Calculated properties

HSE06 predicts that silicon on the gallium site (SiGa) in Ga₂Cu₃Y (space group P6₃/mmc) (1 in 12) has an energy of substitution of -0.21 eV. r²SCAN predicts that a neutral antimony monovacancy (VSb) in ZnSc₆Sb₂ (space group P-62m) (27-atom cell) has an average DOS within approximately ±0.4 eV of the Fermi level of 1.220 states/eV per atom. HSE06 gives SnAg₆Ca₃Si₅ (space group Fmm2) a formation energy per atom of -0.25 eV/atom. HSE06 gives a (001) slab of WLiNa₃O₅ (space group P-1) (14.1 Å film) an electron affinity χ of 0.92 eV. SevenNet-l3i5 (machine-learned potential) predicts that a neutral mercury antisite on the barium site (HgBa) (7-fold site) in HgBa₂Sb₂ (space group Cmc2₁) (30-atom cell, from the pure elements) has a defect formation energy of 2.30 eV. rev-vdW-DF2 predicts that Ca2Pd6As3 (space group P-62m) has an average DOS within approximately ±0.4 eV of the Fermi level of 0.359 states/eV per atom. PET-OMat-S (machine-learned potential) predicts that the (101) surface of SrNi2Ge2 (space group I4/mmm) (3.8 Å film) has a surface energy per unit area of 0.90 J/m2. HSE06 gives a (010) slab of monoclinic wolframite NbScO₄ (5.7 Å film) a computed Eg of 5.60 eV. When NbScO4 (P2/c) is measured, the optical gap is 4.8 eV (from a fit with excitons, not a Tauc plot, at room temperature, by diffuse reflectance, on a powder). r²SCAN+rVV10 gives Ni₃W (space group P6₃/mmc) (remark: doubtful: it includes the strain energy of another functional's geometry) a formation energy per atom of 0.02 eV/atom. HSE12 gives the (010) surface of TaNbMo2 (space group Cmm2) (6.9 Å film) an average DOS within approximately ±0.2 eV of the Fermi level of 0.762 states/eV per atom. r²SCAN predicts that a neutral titanium antisite on the zirconium site (TiZr) in ZrTiCN (space group R3m) (28-atom cell) has an avg. 1NN radial relaxation around the defect (+ outward, − inward) of -0.060 Å and a largest host-atom relaxation distance of 0.064 Å. mBEEF predicts that a (110) slab of Ti₃HfSi₄ (space group Pmc2₁) (8.3 Å film) has an average DOS within approximately ±0.2 eV of the Fermi level of 0.653 states/eV per atom. PBEsol gives Sc₂LaMg₉ (space group C2/m) an average DOS within approximately ±0.4 eV of the Fermi level of 0.922 states/eV per atom. HSE06 predicts that a neutral P vacancy (site 2 of 5) in Al8P7As (space group Amm2) (32-atom cell) has a computed energy gap between occupied and unoccupied states of 0.000 eV and a highest spin moment of any atom of 0.068 μB. PET-OMat-S (machine-learned potential) gives a (110) slab of Cu₂CoRu (space group P4/mmm) (8.8 Å film) a surface energy per unit area of 1.95 J/m2. MACE-MPA-0 (machine-learned potential) predicts that TiTbSi (space group P4/nmm) has a cell volume per atom of 20.2 Å^3/atom. Measurements on it find a volume of 20.44 Å³/atom (diffraction).